Calculated properties

Calculations on Co<sub>3</sub>V (space group No. 194) with hybrid DFT (HSE06) yield a volume per atom of 10.3 Å³ per atom. In experiments on Co3V (P6/mmm), the volume is 11.21 Å³/atom (diffraction).
With PET-OMat-S (machine-learned potential), we obtain for FeRh3Al2 (space group P4/mmm) (-1.6% biaxial strain in the (001) plane) a volume per atom of 13.4 Å³ per atom.
With DFT (r2SCAN), we obtain for MnO<sub>6</sub>ReSr<sub>2</sub> (space group No. 225) (under 16 GPa pressure) (remark: doubtful) a volume per atom of 11.1 Å³ per atom.
With DFT (r2SCAN), we obtain for S<sub>6</sub>SeSn<sub>7</sub> (space group No. 148) ((11-20) in-plane biaxial strain of +0.75%) a volume per atom of 25.1 Å³ per atom.
Calculations on Br<sub>6</sub>SnTl<sub>2</sub> (space group No. 225) with DFT (PBEsol) yield a volume per atom of 30.8 Å³ per atom.
Calculations on Cd<sub>6</sub>MgS<sub>7</sub> (space group No. 160) with DFT (PBEsol) yield a volume per atom of 24.5 Å³ per atom.
With SOGGA, we obtain for C<sub>2</sub>HfZr (space group No. 156) a volume per atom of 12.4 Å³ per atom.
Calculations on La2GaAl2Pb (space group P-6m2) with DFT (PBEsol) yield a volume per atom of 25.3 Å³ per atom.
Calculations on K<sub>2</sub>Li<sub>4</sub>O<sub>6</sub>U (space group No. 164) with DFT (r2SCAN) yield a volume per atom of 13.6 Å³ per atom. When it is measured, the volume is 13.64 Å³/atom (diffraction).
With DFT (PBEsol), we obtain for InMnNiRh (space group No. 47) a volume per atom of 14.2 Å³ per atom.
Calculations on C<sub>18</sub>H<sub>18</sub>Cl<sub>2</sub>N<sub>2</sub>O<sub>2</sub> (space group No. 2) with r²SCAN+rVV10 yield a volume per atom of 9.6 Å³ per atom. Measurements on it find a volume of 10.47 Å³/atom (295 K, diffraction).
With DFT (PBEsol), we obtain for CoNi<sub>3</sub>Pt<sub>4</sub>Si<sub>4</sub> (space group No. 6) ((001) in-plane biaxial strain of -1.5%) a volume per atom of 12.4 Å³ per atom.